CdH$_{12}$TeO$_{9}$ (R3), at 3 gigapascals by DSH -> calculated lowest direct band-gap energy E$_{dir}$ 7.841 eV
Ge2H12B2N2 (P21/c) by r2SCAN+rVV10 -> calculated bandgap energy 4.3 eV
W (I4/mmm) by DFT-HSE06 -> electronic DOS in a window of about ±0.4 eV centered on the Fermi energy 0.495 states/eV per atom
In3Ga4SbAs6 (Cm), +1% biaxial strain in the (001) plane by PET-OMat-S (machine-learned potential) -> mean atomic volume 27 Å³/atom
TaNbGaC (Pm) by PBEsol+DMFT -> calculated bandgap energy 0.0 eV
UGa$_{3}$ (Pm$\bar{3}$m) by DFT-PBEsol -> a 4.199 Å, ρ 10.03 g/cm³, ⟨d$_{NN}$⟩ 2.969 Å [measured: a = 4.247 Å (diffraction), density 9.686 g/cm³ (Cu3Au type, X-ray density)]
Cd2ZnHgTe4 (Pmm2) by MACE-MPA-0 (machine-learned potential) -> E$_{form}$ -0.4 eV per atom
NbFe$_{2}$ (Fd$\bar{3}$m) by revTPSS -> calculated bandgap energy 0.0 eV
PbSrTi$_{2}$O$_{6}$ (P4/mmm), at 4 gigapascals by DFT-PBEsol -> mean atomic volume 12 Å³/atom
MgPb3TeS2Se (P1), at 1.5 GPa by DFT-HSE06 -> a 7.334 Å, lattice constant b 8.371 Å, c-axis lattice parameter 8.452 Å, ρ 7.175 g/cm³, ⟨d$_{NN}$⟩ 2.773 Å, smallest first-neighbour distance of tellurium 2.861 Å
Rb$_{4}$NaH$_{5}$ (R$\bar{3}$m) by DFT-HSE06 -> calculated lowest direct band-gap energy E$_{dir}$ 3.965 eV
boron phosphide (P6$_{3}$/mmc), +1.5% (0001) biaxial strain by HLE17 (remark: doubtful) -> m$_{e}$* 0.35 m₀ [measured: unstrained BP (zincblende, F-43m): electron mass 0.67 m_e (300 K)]